Simulation summary

With DFT-PBEsol, we obtain for Na3Ag2 in P4/mmm (at 1 GPa) a lattice constant a of 3.667 Å, a lattice constant c of 16.95 Å, a density of 4.149 g/cm³, a mean distance to the nearest neighbour of 3.045 Å, a shortest distance from Ag to its first shell of neighbours of 2.964 Å and a longest distance from Ag to its first shell of neighbours of 3.087 Å.
Calculations on YPdInO$_4$ in I4mm, tetragonal with DFT-PBE (remark: doubtful: the gap is so narrow that the bands may be crossed or inverted) yield a theoretical band gap of 0.09 eV.
With rev-vdW-DF2, we obtain for NbWTe4 in P-6m2 a density of states within about 0.2 eV of the Fermi level of 0.572 states/eV per atom.
With DFT-r2SCAN, we obtain for SiPd in F-43m, cubic a volume of 19.8 Å³/atom. Experimentally, SiPd (Pnma) has a volume of 14.51 Å³/atom (diffraction).
Calculations on LiMoSO in R3m, rhombohedral with DFT-PBEsol yield a volume of 11.8 Å³/atom.
With DFT-r2SCAN, we obtain for Si5C3Ge2 in Imm2 (+2% biaxial strain in the (001) plane) a volume of 14.2 Å³/atom.
With DFT-PBEsol, we obtain for InAl$_3$O$_6$ in R3, rhombohedral (+1.2% biaxial strain in the (0001) plane) a strain normal to the (0001) plane of -0.740 %.
With DFT (LDA), we obtain for CaCu$_2$Bi$_2$ in P-3m1, trigonal a theoretical band gap of 0.00 eV.
Calculations on LiHg$_5$O$_3$F$_5$ in R3m, rhombohedral with DFT-PBEsol (remark: doubtful) yield a density of states within about 0.4 eV of the Fermi level of 0.103 states/eV per atom.
With DFT-PBEsol, we obtain for Co$_5$Pt$_2$Cu in P3m1, trigonal (+1.5% biaxial strain in the (0001) plane, other dimensions held) a magnetic moment of 1.12 μB/atom.
Calculations on Sn5CdO6 in Pm with r2SCAN+D3(BJ) yield a theoretical band gap of 0.00 eV.
With DFT (LDA), we obtain for Cd$_2$Zn$_3$S$_3$Se$_2$ in R3m, rhombohedral an electron effective mass of 0.11 m_e.
With DFT-PBEsol, we obtain for yavapaiite-type BaMoP$_2$O$_8$ (+1% uniaxial strain along [001]) a lattice constant a of 8.382 Å, a lattice constant b of 5.248 Å, a lattice constant c of 7.845 Å, a density of 4.082 g/cm³, a mean distance to the nearest neighbour of 1.681 Å and a shortest distance from Ba to its first shell of neighbours of 2.803 Å. In experiments on BaMoP2O8 (C2/m), a = 8.211, b = 5.276, c = 7.816 Å (diffraction structure refinement, on the paper's own axes).
With DFT-HSE06, we obtain for a sheet of BiCl3 (on the lattice of YCl3) an ionization potential of 8.48 eV.
With WC, we obtain for NbP in P-6m2 (+0.75% biaxial strain in the (0001) plane) a density of states within about 0.2 eV of the Fermi level of 0.275 states/eV per atom and a mean Fermi velocity of 3.195 10⁵ m/s.
With DFT-PBEsol, we obtain for a 2D sheet of TiPS$_3$ a formation energy of -0.77 eV/atom.
Calculations on silicon(IV) oxide (SiO$_2$) in C2, monoclinic (-2% uniaxial strain along [010]) with PBE+D3(BJ) yield a theoretical band gap of 5.75 eV. In the lab, unstrained SiO2 (phase not stated) shows a band gap of 9.0 eV (indirect).
Calculations on a 2D sheet of Hf$_2$ZrS$_6$ (+1.5% biaxial strain in its plane) with GLLB-SC (remark: doubtful) yield an electron effective mass of 0.52 m_e.
Calculations on Ce₂TiAlO₆ in No. 123 with SevenNet-l3i5 (machine-learned potential) yield an elastic constant C44 of 93.64 GPa, a Poisson's ratio (Hill average) of 0.284, a longitudinal speed of sound in a polycrystal of 6.881 km/s, a transverse speed of sound in a polycrystal of 3.779 km/s and an elastic Debye temperature of 555.7 K.
With DFT-PBEsol, we obtain for RuRhNiAl in F-43m a formation energy of -0.31 eV/atom.
Calculations on HfSi2O6 in C222 (at 12 GPa) with DFT-HSE06 yield a theoretical smallest direct gap of 5.966 eV.
Calculations on CaPbSe$_2$ in R-3m, rhombohedral with DFT-PBEsol yield a volume of 27.1 Å³/atom.
Calculations on PbSnPSb in R3m, rhombohedral with revPBE+D3(BJ) yield a lowest optical phonon at the zone centre (negative if imaginary) of 27.11 cm⁻¹.
Calculations on ScCu$_2$InO$_4$ in P312, trigonal with SevenNet-0 (machine-learned potential) yield a volume of 13.7 Å³/atom.
Calculations on chalcopyrite CuInS2 in I-42d with MS2 (remark: doubtful: it includes the strain energy of another functional's geometry) yield a formation energy of -0.48 eV/atom. Measurements on it find a formation enthalpy of -221.7 kJ/mol.
Calculations on CdSnSSe in Amm2, orthorhombic (at 6 GPa) with DFT-PBEsol yield a density of states within about 0.2 eV of the Fermi level of 0.204 states/eV per atom and a mean Fermi velocity of 5.892 10⁵ m/s.
Calculations on LaCrO3 in Pnma (spins alternating (010) planes) with DFT-PBE yield a volume of 12.0 Å³/atom. In experiments on LaCrO3 (Pnma), the volume is 11.77 Å³/atom (diffraction).
Calculations on niobium(IV) oxide (NbO$_2$) in Pbca, orthorhombic (+2% biaxial strain in the (001) plane) with MACE-MPA-0 (machine-learned potential) yield a volume of 11.6 Å³/atom. As measured, unstrained NbO2 (I41/a) has a volume of 11.68 Å³/atom (diffraction).
With DFT-PBEsol, we obtain for Ag$_2$MgHgAs$_2$S$_6$ in P1, triclinic (+0.75% uniaxial strain along [100]) a volume of 21.0 Å³/atom.
With optB88-vdW, we obtain for a 2D sheet of cobaltous bromide (CoBr$_2$) (+2.4% uniaxial strain along a shortest lattice vector) a work function of 5.95 eV.
Calculations on Co2Ag in P-3m1 with LDA (VWN) yield a density of states within about 0.2 eV of the Fermi level of 0.729 states/eV per atom, a mean Fermi velocity of 3.935 10⁵ m/s, a spin polarisation near the Fermi level of -55.23 % and a largest spin moment on one atom of 1.709 μB.
Calculations on Hf$_2$VNbO$_8$ in Pmm2, orthorhombic with PET-OMat-S (machine-learned potential) yield a lowest optical phonon at the zone centre (negative if imaginary) of -125.6 cm⁻¹.